Computed values

Crystal, Symmetry, Case, Method, Calculated band gap [eV], observed
Nb2Cu, P4/nmm, "(001) surface, 9.0 Å film", HSE06, 0.00, -
Sr5Zn2, C2/c, "(001) surface, 8.1 Å film", r2SCAN, 0.00, -
Ga₁₃CN, R3m, -, r2SCAN+SOC, 0.00, -
Ti₆ZnAs₂, P6̄2m, "(101̄0)-oriented surface, 5.9 Å film", r2SCAN+D3(BJ), 0.00, -
lanthanum diarsenide, P2₁/c, "(001)-oriented surface, 20.3 Å film", HISS+SOC, 0.69, -
Co2Pt, -, "(001) film, about 11 Å thick, with Fe for the outermost Co", HISS, 0.00, -
scheelite-type barium molybdate, I4₁/a, "(001)-oriented surface, 12.6 Å film", HSE06, 5.61, "bulk BaMoO4 (scheelite, I41/a): optical gap = 4.5 eV (powder, ball-milled 5 h at 500 rpm, crystallite size 24 nm, UV-Vis absorption)"
MgCd₃S₂Te₂, Cm, -, SCAN+rVV10, 1.15, -
WGeAs, C2/m, "(010)-oriented surface, 4.9 Å film", r2SCAN, 0.00, -
RbK₂I₃, P3̄m1, "(112̄0)-oriented surface, 12.6 Å film", HSE06, 4.35, -
YSc2GaO, Cmcm, -, r2SCAN, 0.00, -
BaScAuS₃, Cmcm, -, HSE06, 2.01, -
Y₂PoTe, P4/mmm, -, PBEsol, 0.00, -
calcium molybdate, P4/nbm, -, HSE06, 4.54, "CaMoO4 (I41/a): band gap = 3.87 eV (powder, optical band gap)"
CoNi, Pnma, "(010)-oriented surface, 7.9 Å film", HSE03, 0.00, -
IrBiSe, P2₁/c, "(010)-oriented surface, 9.5 Å film", BEEF-vdW, 0.00, -